formula  symmetry  system  method  remark  result  measured
trigonal LiNb2Ru3  P-3m1  -  G0W0@r2SCAN  -  lifetime of electrons at 2 eV by G0W0 17.1 fs; inelastic mean free path of electrons at 2 eV by G0W0 4.6 nm; inelastic mean free path of electrons at 5 eV by G0W0 1.6 nm; lifetime of holes at 2 eV by G0W0 10.4 fs; inelastic mean free path of holes at 2 eV by G0W0 3.27 nm  -
cubic MgSn3  Pm-3m  -  DFT (r2SCAN)  -  shear modulus 12 GPa; Young's modulus 34 GPa  -
cubic V3Co  Pm-3n  (211) surface, spin-unpolarized  DFT (r2SCAN)  -  surface energy 3.3 J/m2  -
orthorhombic Ga3AlN4  Pmn21  -  r2SCAN with the gap of HSE06, with independent particles  -  highest principal refractive index at 532 nm 2.25  -
trigonal PdTe5  P-3m1  -  DFT (r2SCAN)  -  volume 29 Å³/atom  -
monoclinic Ba2Nd3Te6  C2/m  -  r2SCAN+rVV10  -  formation energy -1.8 eV/atom  -
orthorhombic Hf3ZnN  Cmcm  (130) surface  r2SCAN+rVV10  -  work function 4.0 eV  -
Cu2ZnSiSe2S2  Pmn21  -  DFT (r2SCAN)  -  formation energy -0.6 eV/atom  -
hexagonal NaNbSe2  P63/mmc  -  perturbation theory (r2SCAN)  -  electronic permittivity, as AMSET was given it 11.6  -
tetragonal IrCu2Al7  P4/mnc  (102) surface  DFT (r2SCAN)  -  work function 4.3 eV  -
rhombohedral Y3RhO6  R-3  -  r2SCAN with the gap of HSE06, with independent particles  -  film's extinction coefficient k at 193 nm 1.04; film's refractive index n at 193 nm 2.74  -
RbV3O8  P21/m  (001) surface  DFT (r2SCAN)  -  surface energy 0.2 J/m2  -
orthorhombic Ho3NTe3  Pnma  -  hybrid DFT (HSE06)  -  density 7.32 g/cm³; energy above competing phases 41 meV/atom  -
monoclinic Mg2Cd2TeSe3  C2  -  r2SCAN+rVV10  -  lattice thermal conductivity along a at 300 K by the Boltzmann equation in r2SCAN 4.44 W/(m K); lattice thermal conductivity along b at 300 K by the Boltzmann equation in r2SCAN 4.20 W/(m K); lattice thermal conductivity along c at 300 K by the Boltzmann equation in r2SCAN 4.42 W/(m K); free path beyond which half of the heat is carried at 300 K by the Boltzmann equation in r2SCAN 125.7 nm; mean lattice thermal conductivity with one isotope of each element at 300 K by the Boltzmann equation in r2SCAN 4.47 W/(m K); share of the heat-carrying phonons' scattering that is by four-phonon collisions at 300 K by the Boltzmann equation in r2SCAN 17.9 %  -
rhombohedral Ba2Hf7O16  R-3  -  DFT (r2SCAN)  without LO-TO splitting  highest zone-center phonon 772 cm-1  -
monoclinic CuTi2O2(PO4)2  P21/c  -  hybrid DFT (HSE06)  -  highest vibration at Γ, without the longitudinal shift, in HSE06 1180 cm⁻¹; strength of the strongest infrared line in HSE06 3723 km/mol per formula unit; strength per volume of all the infrared lines in HSE06 110.11 km/mol per Å³; share of the strongest infrared line in the strength of all, in HSE06 19 %  -
bridgmanite (magnesium metasilicate)  -  -  DFT (r2SCAN)  -  lattice thermal conductivity along a at 300 K by the Boltzmann equation in r2SCAN 15.13 W/(m K); lattice thermal conductivity along b at 300 K by the Boltzmann equation in r2SCAN 16.07 W/(m K); lattice thermal conductivity along c at 300 K by the Boltzmann equation in r2SCAN 16.50 W/(m K); free path beyond which half of the heat is carried at 300 K by the Boltzmann equation in r2SCAN 48.9 nm; mean lattice thermal conductivity with one isotope of each element at 300 K by the Boltzmann equation in r2SCAN 16.19 W/(m K); share of the heat-carrying phonons' scattering that is by four-phonon collisions at 300 K by the Boltzmann equation in r2SCAN 6.3 %  thermal conductivity 5.1 W/(m K) (perovskite, 300 K, dense body), thermal conductivity 5.1 W/(m K) (polycrystal, 295 K)
monoclinic HfSe2S  P21/m  -  DFT (r2SCAN)  -  electron-phonon coupling λ with 0.1 holes per atom in r2SCAN 2.35; logarithmic mean energy of the phonons that couple with 0.1 holes per atom in r2SCAN 3.1 meV; superconducting temperature by anisotropic theory with 0.1 holes per atom in r2SCAN 8.5 K; superconducting temperature with 0.1 holes per atom in r2SCAN 8.3 K  -
hexagonal Zn4InGaO7  P63/mmc  (10-10) surface  DFT (r2SCAN)  -  ionization potential 5.6 eV  -
tetragonal Mg2Ni4C  I41/amd  -  DFT (r2SCAN)  -  formation energy -0.1 eV/atom  -
rhombohedral LiGdTe2  R-3m  -  DFT (r2SCAN)  -  density 5.90 g/cm³; energy above competing phases -27 meV/atom; cohesive energy 4.05 eV/atom  -
orthorhombic Sc2TeS2  Immm  -  DFT (r2SCAN)  -  lattice thermal conductivity in its best direction at 300 K by the Boltzmann equation in r2SCAN 7.51 W/(m K); share of the lattice thermal conductivity in r2SCAN at 300 K that is left in grains of 50 nm 53.4 %  -
α-ZrPt  -  -  DFT (r2SCAN)  -  density 12.42 g/cm³; energy above competing phases -137 meV/atom; cohesive energy 6.88 eV/atom; states at Fermi level 0.38 per eV per atom  -
orthorhombic CoRu3  Cmmm  (001) surface  DFT (r2SCAN)  -  work function 4.5 eV  -